DFT results

We ran Boltzmann equation in r2SCAN+U on MgV5O12 (No. 1) (remark: without scattering by spins) and found that its lattice thermal conductivity anisotropy κ_max/κ_min at 300 K (r2SCAN+U, BTE) is 1.55, its smallest principal value of the lattice thermal conductivity tensor at 300 K from the Boltzmann transport equation with r²SCAN+U is 1.87 W m-1 K-1, its κl,avg (300 K, phonon BTE, r2SCAN+U) is 2.28 W m-1 K-1 and its average lattice thermal conductivity at 300 K for a grain size of 50 nm (r2SCAN+U) is 1.8 W m-1 K-1.
When MoNi8 (No. 139) is calculated with r2SCAN, for the best-conducting or the mean polarisation (remark: above a zero of ε1 at 11.03 eV that is too damped to count), the lowest plasmon resonance energy (max-conductivity or avg. polarization) is 12.65 eV.
When 2H-MoS2 (P63/mmc) is calculated with a thermal average over PBEsol's bands (fitted to HSE06's), the hole transport effective mass m*σ from HSE06 bands is 0.742 m_e.
We ran Slack's formula on r2SCAN's elastic constants on ordered CdGeAs0.5P1.5 (No. 5) and found that its κL (Slack, 300 K) is 5.97 W m-1 K-1.
We ran r2SCAN on Heusler Cu2ZrIn and found that its r2SCAN-calculated λ × mean-squared phonon energy is 74 meV² and its logarithmic average phonon frequency ω_log in r2SCAN is 13.0 meV.
We ran r2SCAN+rVV10 on fcc In and found that its volume is 25.6 Å3/atom. Experiment gives In (I4/mmm) a volume of 26.02 Å³/atom (diffraction).
When the (121) surface of CaNbO3 (Pnma) is calculated with PBEsol, the specific surface energy is 1.40 J/m^2.
We ran r2SCAN on SrNiO3 (P63mc) and found that its calculated smallest direct gap is 1.92 eV.